DFT results

Within PBE+D3(BJ), NbSeTe [#187] (+0.75% shear strain between [11-20] and [0001]) is found to have an electronic density of states near the Fermi level (within about 0.2 eV) of 1.071 states/eV per atom, a strain energy of 0.045 meV/atom and a shear stress of 0.086 GPa.
Within LDA, Ti [P6/mmm] (+1.6% biaxial strain in the (11-20) plane) is found to have an electronic density of states near the Fermi level (within about 0.2 eV) of 0.989 states/eV per atom, a strain energy of 5.888 meV/atom and an average in-plane stress (tensile positive) of 3.679 GPa.
Within PBE, PtTi3Si4 [#6] is found to have an electronic density of states near the Fermi level (within about 0.2 eV) of 0.648 states/eV per atom.
Within PBEsol, Al5Ni2 [#139] (+2.4% uniaxial strain along [110]) is found to have an electronic density of states near the Fermi level (within about 0.2 eV) of 0.320 states/eV per atom and a uniaxial stress (+ tensile, − compressive) of 3.827 GPa.
NiW [#123] (-2.4% biaxial strain in the (001) plane) was studied in r2SCAN (remark: doubtful: the average over energy may be far from the value at the Fermi level itself, and can even change the other way), where its electronic density of states near the Fermi level (within about 0.2 eV) equals 1.004 states/eV per atom.
Within PBEsol, InCuO2 [#156] is found to have an electronic density of states near the Fermi level (within about 0.2 eV) of 0.428 states/eV per atom and a Fermi velocity averaged over the Fermi surface of 1.964 10⁵ m/s.
Sn2NbO6 [#164] (on the lattice of NbTi2O6) was studied in PBE+U, where its electronic density of states near the Fermi level (within about 0.2 eV) equals 0.404 states/eV per atom.
Within PBEsol, ordered In0.5Ga0.5Te [#123] is found to have an electronic density of states near the Fermi level (within about 0.2 eV) of 0.447 states/eV per atom.
FeNi [#10] (+0.75% shear strain between [100] and [010]) was studied in PBE, where its electronic density of states near the Fermi level (within about 0.2 eV) equals 0.815 states/eV per atom, its degree of spin polarisation around EF equals -60.00 %, its maximum local spin moment equals 2.651 μB, its strain energy equals 0.177 meV/atom and its shear stress equals 0.665 GPa. Measurements on unstrained FeNi (alloy, Fm-3m) find an ordered moment of 2.6 μB (for Fe, neutron diffuse scattering).
AgZn [P4/mmm] was studied in LDA, where its electronic density of states near the Fermi level (within about 0.2 eV) equals 0.228 states/eV per atom.
HAsSe3 [#148] was studied in r2SCAN, where its electronic density of states near the Fermi level (within about 0.2 eV) equals 0.458 states/eV per atom.
Within r2SCAN, C15 V2Ta (on the lattice of HfV2) is found to have an electronic density of states near the Fermi level (within about 0.2 eV) of 1.442 states/eV per atom.
Within PBE, hcp Ni [#194] is found to have an electronic density of states near the Fermi level (within about 0.2 eV) of 2.055 states/eV per atom, a degree of spin polarisation around EF of -83.15 %, a maximum local spin moment of 0.682 μB and an energy relative to fcc of 27.34 meV/atom. Experiment gives Ni (Fm-3m) an ordered moment of 0.6 μB (for Ni, reduced to saturation at 0 K).
NbP [#187] (-0.75% biaxial strain in the (10-10) plane) was studied in WC+SOC, where its electronic density of states near the Fermi level (within about 0.2 eV) equals 0.319 states/eV per atom and its Fermi velocity averaged over the Fermi surface equals 3.061 10⁵ m/s.
Within rSCAN, Hf4TiC2N3 [R3m] (+1.5% uniaxial strain along [0001], other dimensions held) is found to have an electronic density of states near the Fermi level (within about 0.2 eV) of 0.253 states/eV per atom.
Ag3NiAl4 [R3] (on the lattice of Pt3NiAl4) was studied in r²SCAN+rVV10, where its electronic density of states near the Fermi level (within about 0.2 eV) equals 0.198 states/eV per atom.